First-principles data

compound & symmetry & case & method & remark & result & measured \\
\hline
CuBaSeF & No. 129 & in the SrCuSeF lattice & DD-r²SCANH & - & theoretical Eg (direct) 2.819 eV & CuBaSeF (P4/nmm): band gap 3.0 eV (298 K, bulk sample, undoped) \\
AlInN2 & No. 156 & - & r2SCAN & - & theoretical Eg (direct) 1.025 eV & Al0.5In0.5N (alloy, wurtzite, P63mc): optical gap 2.56 eV (film, sputtered on sapphire, degenerate n-type 10^20-10^21 cm-3, Burstein-Moss shifted) \\
PbLiRbF6 & No. 149 & - & r²SCANh & - & theoretical Eg (direct) 5.487 eV & - \\
MgPbSeTe & No. 31 & - & LMBJ & - & theoretical Eg (direct) 1.924 eV & - \\
Pb7S5Se2 & No. 12 & - & HSE06 & - & theoretical Eg (direct) 0.830 eV & - \\
stannite ZnCu2SiTe4 & - & - & B3LYP & - & theoretical Eg (direct) 1.243 eV & band gap 1.47 eV (tetragonal) \\
SbAs3Se6 & No. 11 & +1.6% uniaxial deformation along [100] & HSE06+D3 & - & theoretical Eg (direct) 1.184 eV; elastic strain energy 0.429 meV atom⁻¹; uniaxial normal stress (compression negative) 0.348 GPa & - \\
BiLi9Sb2 & No. 71 & (001) in-plane biaxial strain of +0.75% & DD-r²SCANH & - & theoretical Eg (direct) 1.580 eV & - \\
strontium selenide (SrSe) & No. 221 & in the BaSe lattice & WC & - & theoretical Eg (direct) 1.342 eV & unstrained SrSe (NaCl structure, Fm-3m): smallest direct gap 4.47 eV (2 K, at X) \\
beta-Cu2BaS2 & - & +1.5% uniaxial deformation along [110] & GW (G₀W₀@PBE) & - & theoretical Eg (direct) 0.895 eV & unstrained Cu2BaS2 (α, Pnma): band gap 2.3 eV \\
Bi4Cu2Mg2Ba3 & No. 164 & +2% equibiaxial strain in (0001), other strain components zero & B1WC & doubtful: the run may have ended in a false, metastable or unconverged electronic or spin state & theoretical Eg (direct) 0.347 eV & - \\
SrHOCl & P63mc & +1.5% biaxial strain in the (11-20) plane & r2SCAN & - & theoretical Eg (direct) 5.629 eV & - \\
Sc2MoO6 & I-42m & - & HSE06 & - & theoretical Eg (direct) 4.910 eV; modulus of rigidity (Hill average) 59.79 GPa; modulus of elasticity (Hill average) 159.2 GPa; C11 201.4 GPa; C12 149.7 GPa; C13 112.7 GPa & - \\
TaLaBa2O6 & No. 12 & +1% uniaxial deformation along [100] & r2SCAN & - & theoretical Eg (direct) 4.198 eV & - \\
Cs2SiS3 & No. 12 & - & r2SCAN & - & theoretical Eg (direct) 3.429 eV & - \\
AlGa7S8 & No. 156 & +2% equibiaxial strain in (0001), other strain components zero & rVV10 & - & theoretical Eg (direct) 0.824 eV & - \\
AgSrSb & No. 187 & in the BaAgSb lattice & HSE06 & - & theoretical Eg (direct) 0.522 eV & - \\
Bi4RuBr2 & No. 87 & - & HSE06+D3 & - & theoretical Eg (direct) 1.247 eV & - \\
Pb2BiNbO6 & C2/m & - & vdW-DF-cx & - & theoretical Eg (direct) 1.773 eV & - \\
Al2CaTe4 & No. 97 & - & r2SCAN & - & theoretical Eg (direct) 1.851 eV & - \\
Hg6PbZnS8 & No. 6 & in the ZnPbHg6Se8 lattice & HSE06 & - & theoretical Eg (direct) 1.291 eV & - \\
C6H18Si2Se & No. 15 & - & HSE06+D3 & - & theoretical Eg (direct) 5.557 eV & - \\
AlGaAs2 & No. 156 & in the InAlAs2 lattice & QSGW & - & theoretical Eg (direct) 1.421 eV & - \\
Al3GaN4 & No. 44 & - & HSE06 & - & theoretical Eg (direct) 4.005 eV & Al0.75Ga0.25N (alloy, wurtzite, P63mc): band gap 5.25 eV (film, 300 K, deep-UV photoluminescence) \\